We ran r²SCAN on Li2CuP in P63/mmc and found that its volume is 13.4 Å³/atom. Experimentally, Li2CuP (P63/mmc) has a volume of 13.67 Å³/atom (150 K, diffraction).
When Ga<sub>2</sub>GeSe in #122 is calculated with G0W0@r2SCAN (with r2SCAN's spin-orbit coupling added), the calculated least direct gap by G0W0 with spin-orbit coupling is 1.23 eV and the calculated excess of the least direct gap over the band gap by G0W0 with spin-orbit coupling is 0.00 eV.
When bismuth triazide in #2 is calculated with HSE, the calculated least direct gap is 3.14 eV.
When AgIn<sub>2</sub>SbTe<sub>2</sub> in #119 is calculated with HSE, the calculated least direct gap is 0.50 eV.
We ran r2SCAN+rVV10 on Li<sub>2</sub>SnSe<sub>3</sub> in #9 and found that its calculated band gap is 1.66 eV.
We ran r²SCAN on MnPtAl in #194 and found that its calculated band gap is 0.00 eV.
We ran r2SCAN+D4 on Zn<sub>8</sub>AsP<sub>7</sub>Se<sub>8</sub>S<sub>16</sub> in #8 and found that its shear modulus is 17 GPa and its Young's modulus is 44 GPa.
We ran HSE on GaCrO<sub>3</sub> in #148 and found that its calculated least direct gap is 5.12 eV.